With DFT-r2SCAN, we obtain for AuCl2HK4 (P2/m) (remark: without LO-TO splitting) a top zone-centre optical mode of 449 cm^-1.
Calculations on MgS2Se2Zn3 (Amm2) with OFR2 yield a formation enthalpy of -0.96 eV/atom.
With MGGAC, we obtain for corundum O3V2 (R-3c) (-3% biaxial strain in the (10-10) plane) a theoretical VBM–CBM gap of 0.00 eV. Experiment gives unstrained O3V2 (monoclinic, antiferromagnetic insulator, C2/c) a band gap of 0.75 eV (single crystal, optical conductivity).
With mBJ, we obtain for LiLaSe2 (P-3m1) (remark: doubtful) a direction-averaged hole mass m_h (harmonic mean) of 0.786 mₑ.